Computed values

At the DFT (PBEsol) level, fluorite TiO2 in Fm-3m shows a mass per unit volume of 4.857 g/cc, an average nearest-neighbour interatomic distance of 2.070 angstrom, an a-axis lattice constant of 4.780 angstrom and a mean bond length between the Ti site and its 8 nearest neighbours of 2.070 angstrom. Measurements on TiO2 (rutile, P42/mnm) find a density of 4.25 g/cm³ (from X-ray cell).
At the DFT (PBEsol) level, Au2CdInSn in #187 shows a D(E) averaged from about 0.2 eV below to about 0.2 eV above EF of 0.352 states/eV per atom.
At the DFT (PBEsol) level, MgGeAs2 in #156 shows a D(E) averaged from about 0.2 eV below to about 0.2 eV above EF of 0.285 states/eV per atom and a mean carrier speed at the Fermi energy of 2.860 10⁵ m/s.
At the DFT-LDA level, CoMnO3 in R-3 (-0.8% biaxial strain in the (0001) plane) (remark: not the ground state) shows a D(E) averaged from about 0.2 eV below to about 0.2 eV above EF of 0.676 states/eV per atom, a spin polarization P close to the Fermi level of -78.62 % and a largest single-site spin moment (m_max) of 2.892 Bohr magnetons.
At the GW (G₀W₀@PBE) level, ordered Hf0.75Zr0.25O2 in #215 shows a computed minimum direct band gap of 5.767 eV.
At the DFT (PBE) level, FeNiB2 in Imma (+1.5% biaxial strain in the (001) plane) shows a D(E) averaged from about 0.2 eV below to about 0.2 eV above EF of 0.408 states/eV per atom, a spin polarization P close to the Fermi level of -46.85 % and a largest single-site spin moment (m_max) of 0.893 Bohr magnetons.
According to DFT (PBEsol), a sheet of TiSSe (remark: doubtful) has an electron affinity of 5.81 eV.
According to LAK, rock-salt CsCl (pressurized to 2 GPa) (remark: without LO-TO splitting) has a highest-frequency Γ mode without LO–TO splitting of 139 1/cm. Experimentally, CsCl (Pm-3m) has a highest zone-centre phonon of 101 cm⁻¹ (film, far-infrared transmission).
According to rVV10, HfSSe in #10 ((100)-plane biaxial strain: +0.75%) has a computed band gap of 0.47 eV.
At the DFT-LDA level, SnSi5 in P3m1 (+1.2% biaxial strain in the (0001) plane) shows a strain-induced change in total energy of 3.727 meV atom⁻¹ and a ⟨σ∥⟩ (tension positive) of 2.256 GPa.
At the GW (G₀W₀@PBE) level, ordered Si0.5Sn0.5 in #216 shows a computed minimum direct band gap of 0.935 eV.
According to DFT (PBE), InGaO3 in #155 ((11-20)-plane biaxial strain: -1%) has an atomic volume of 11.5 Å³/atom. Experiment gives unstrained InGaO3 (P63/mmc) a volume of 11.42 Å³/atom (diffraction).